Simulation summary

Calculations on the point defect Se_{S} in rock-salt strontium sulphide (Fm-3m) (1 out of 27) with DFT-r2SCAN yield a ΔE_sub of 0.3 eV. Calculations on ordered Ta0.75Nb0.25 (010) (Cmmm) (thickness t = 7.1 Å) with DFT-PBEsol yield an electron work function of 4.8 eV. With PBE+D3, we obtain for the point defect Te_{As} in CuPt-ordered GaP0.5As0.5 (25% Te doping) a computed largest eigenvalue gap in the neighborhood of the Fermi level of 0.522 eV and a computed HOMO-LUMO gap of 0.000 eV. In experiments on undoped GaP0.5As0.5 (alloy, F-43m), the band gap is 2.0 eV (300 K). Calculations on NaCrSe2 (R-3m) with MACE-MPA-0 (machine-learned potential) yield a mean atomic volume of 21 Å³/atom. Experiment gives NaCrSe2 (R-3m) a volume of 20.50 Å³/atom (300 K, diffraction). Calculations on HfNF (Pmn21) with HSEsol yield a computed minimum vertical band gap of 3.802 eV. With DFT-PBE, we obtain for the point defect N_{O} (site 3 of 3) in tantalum(V) oxide (Cmmm) (1 out of 20) a lattice parameter a of 3.865 angstrom, a unit-cell parameter b of 13.22 angstrom, a unit-cell parameter c of 3.895 angstrom, an average distance from the dopant site to its 2 nearest neighbors of 1.952 angstrom and an atomic volume change ΔΩ/Ω_0 of 0.569 %. Calculations on Ga2Te2S (Cc) with PET-OMAD-S (machine-learned potential) yield a formation energy per atom of -0.4 eV/atom. With DFT-r2SCAN, we obtain for HfZrN (100) (Pmn21) (thickness t = 4.9 Å) (remark: doubtful: it includes the strain energy of another functional's geometry) a surface energy of 2.4 J/m^2.